Calculated properties

formula, space group, case, theory, remark, result, expt.
MnI2, P-3m1, at 2 GPa, LDA, not the ground state; without LO-TO splitting, top optical phonon 201 cm-1, -
TaW3, Ama2, +2.25% axial strain in the [001] direction, EAM (force field), -, volume 17.2 Å³/atom, -
B2 iron monoaluminide, -, +1% axial strain in the [001] direction, LDA, -, density of states within about 0.2 eV of the Fermi level 1.098 states/eV per atom; mean Fermi velocity 3.181 10⁵ m/s; spin polarisation near the Fermi level -65.38 %; largest spin moment on one atom 0.692 μB, unstrained FeAl (Pm-3m): ordered moment 0 μB (for Fe)
rhombohedral indium oxide, -, (10-10)-plane biaxial strain: +1%, HSE06@PBE, -, calculated smallest direct gap 2.304 eV, "unstrained In2O3 (cubic, Ia-3): band gap 2.8 eV (direct)"
YSc4N5, C2/m, (001)-plane biaxial strain: -1%, LDA, -, "energy relative to the unstrained cell 3.393 meV/atom; mean in-plane stress, positive in tension -4.878 GPa", -
Li2HfMoO6, R3, -, AM05, -, energy of formation -2.49 eV/atom, -
Y2Ni3AsCl, R3m, -, MACE-MPA-0 (machine-learned potential), -, energy of formation -0.62 eV/atom, -
ordered BiTe0.5Se0.5, P3m1, -, PBE+D3(BJ), -, bulk modulus 41 GPa, -
GaYN2, P3m1, -, PBEsol, -, mean electron mass 0.13 m_e, -
HfI4, P2/c, -, PBE+D3(BJ), -, lowest optical phonon at the zone centre (negative if imaginary) 25.90 cm⁻¹, -
lead selenide, -, ultrathin sheet, PBEsol, without LO-TO splitting, top optical phonon 171 cm-1, -
YAlN2, P4/mmm, -, SevenNet-0 (machine-learned potential), without LO-TO splitting, top optical phonon 590 cm-1, -
wurtzite gallium nitride, -, -, HSE06+D3(BJ)-ATM, -, calculated band gap 2.92 eV, "band gap 3.4 eV (wurtzite, at Γ)"
ordered Co2Ge0.5Si0.5, C2/m, using the Pt4GeSi cell parameters, PBE, -, net moment 0.53 μB/atom, -
Mn3Zn2Al, P4/mmm, -, PBE, -, volume 13.5 Å³/atom, -
mercurous fluoride, I4/mmm, -, HSE06, -, calculated band gap 1.89 eV, -